First-principles data

* Ti3RhMnCo intermetallic in No. 139: MGGAC net magnetization 0.17 Bohr magnetons per atom
* Be2Zn2STe3 in Pmm2: PBEsol S-wave velocity of the polycrystalline material 2.520 km/s, θ_D^el 295.0 K
* HfCo3Zn2 intermetallic in No. 123, at the lattice parameters of VCo3Zn2: HSEsol density of states within about 0.2 eV of the Fermi energy 0.300 states/eV per atom
* CHf3N3Nb in No. 25: HSE06 (remark: doubtful: it includes the strain energy of another functional's geometry) formation energy from the elements -1.49 eV/atom
* iron germanide Fe3Ge in No. 225, under biaxial strain of +1% in the (110) plane: r2SCAN+rVV10 net magnetization 1.80 Bohr magnetons per atom; vs experiment: unstrained Fe3Ge (Fm-3m): saturation moment per atom 1.323 μB (saturation magnetisation)
* CuAl intermetallic in No. 62, at the lattice parameters of AuAl: r2SCAN-L density of states within about 0.2 eV of the Fermi energy 0.322 states/eV per atom
* Ga4Al3N5As2 in Cm: PET-MAD-S 1.6 (machine-learned potential) Voigt–Reuss–Hill shear modulus 76.48 GPa, E_VRH 193.2 GPa, Γ-point frequency of the computational cell's topmost phonon branch 739.8 cm⁻¹, VRH Poisson's ratio 0.263, isotropic aggregate V_P 6.853 km/s, S-wave velocity of the polycrystalline material 3.888 km/s
* B2C2Y in No. 127, at the lattice parameters of LaB2C2: MS-B86bl density of states within about 0.2 eV of the Fermi energy 0.201 states/eV per atom
* Ti3Mo2Si3C8 in P3m1: HSE06 density of states within about 0.4 eV of the Fermi energy 0.236 states/eV per atom
* magnesium indium bromide MgInBr3 in No. 221: HSE06 calculated E_gap 3.86 eV
* Ba2ClLuO3 in No. 129: PBEsol minimum optical phonon frequency ω_min at the Γ point (imaginary modes negative) 36.31 cm⁻¹, orientationally averaged electronic relative permittivity ε_r,∞ 4.047, orientationally averaged refractive index in the long-wavelength limit 2.012, optical birefringence (extraordinary minus ordinary) 0.019
* zirconium monosilicide (ZrSi) in No. 225: r2SCAN formation energy from the elements -0.75 eV/atom; vs experiment: ZrSi (phase not stated): formation enthalpy -147.8 kJ/mol